DFT results

formula & symmetry & system & experimental value & method & calculated band gap [eV] \\
\hline
Al$_2$YLaO$_6$ & R32 & +2.4% isotropic strain within the (0001) plane & - & HSE06@PBE & 6.72 \\
CoCl$_2$ & - & nanosheet, uniaxial ΔL/L$_0$ = +0.5% along the in-plane direction orthogonal to a shortest lattice vector & - & HSEsol & 3.96 \\
GeBi$_4$Te$_7$ & P$\bar{3}$m1 & +3% (0001) biaxial strain, out-of-plane dimension fixed & unstrained GeBi4Te7 (P-3m1): band gap 0.22 eV (0 K, intrinsic conductivity against temperature) & HSE03 & 0.62 \\
ZnO & P6$_4$22 & - & ZnO (wurtzite, P63mc): band gap 3.2 eV & PBE & 0.27 \\
anti-CdCl2-type Cs2O & R-3m & -1.2% biaxial strain in the (0001) plane & Cs2O (R-3m): band gap 2.0 eV (n-type) & r2SCAN & 1.34 \\
rutile NiF$_2$ & - & - & band gap 9.0 eV & PBE0 & 6.76 \\
CSi$_5$ & P$\bar{6}$m2 & - & - & AM05 & 0.00 \\
CuCoSb$_6$ & Pmn2$_1$ & uniaxial strain ∥ [010]: +4.5%, transverse dimensions constant & - & PBE+D3(BJ) & 0.00 \\
NbP & P$\bar{6}$m2 & - & NbP (non-centrosymmetric tetragonal, I41md): band gap 0 eV (metallic, no gap) & HSE06 & 0.00 \\
LaAs3O9 & C2221 & on the lattice of LaP3O9 & - & PBE0@PBE & 5.85 \\
SnGeSiS$_6$ & Cc & -1% isotropic strain within the (001) plane & - & PBE & 1.67 \\
Cu$_7$Ag$_2$NiPt$_2$ & Pmmm & -1.2% isotropic strain within the (001) plane & - & PBE & 0.00 \\
WAsBr & P6$_3$mc & - & - & PBE+D3(BJ) & 0.52 \\
Sn3Si5 & Amm2 & - & - & r2SCAN & 0.00 \\
PtZrSe$_4$ & P2/m & +1.5% strain applied along the [100] axis & - & LDA & 0.00 \\
ZnCdO$_2$ & P3m1 & +1% isotropic strain within the (0001) plane & - & HSE06 & 1.49 \\